{"compound": "TaMoAs₂Cl₂", "space_group": "Cm, no. 8", "system": "-1.2% uniaxial strain along [001]", "method": "DFT-LDA", "average DOS within approximately ±0.2 eV of the Fermi level [states/eV per atom]": 0.478}
{"compound": "tantalum mononitride (TaN)", "space_group": "P6̄m2, no. 187", "system": "on the lattice of WN", "method": "DFT-LDA", "average DOS within approximately ±0.2 eV of the Fermi level [states/eV per atom]": 0.033}
{"compound": "intermetallic Ti₂VCu₃", "space_group": "P3m1, no. 156", "system": "at 6 GPa", "method": "r2SCAN meta-GGA", "average DOS within approximately ±0.2 eV of the Fermi level [states/eV per atom]": 0.874}
{"compound": "cobalt metal (Co)", "space_group": "Fm3̄m, no. 225", "method": "DFT (PBE)", "average DOS within approximately ±0.2 eV of the Fermi level [states/eV per atom]": 1.191, "average Fermi velocity [10⁵ m/s]": 3.698, "spin polarisation in the vicinity of the Fermi level [%]": -74.44, "modulus of rigidity (Hill average) [GPa]": 100.8, "polycrystalline Young's modulus (Hill) [GPa]": 261.1, "C11 [GPa]": 290.4, "experiment": "Young's modulus 199.7 GPa (β (fcc), 298 K), C11 225 GPa (298 K); Co (P63/mmc): shear modulus 75 GPa"}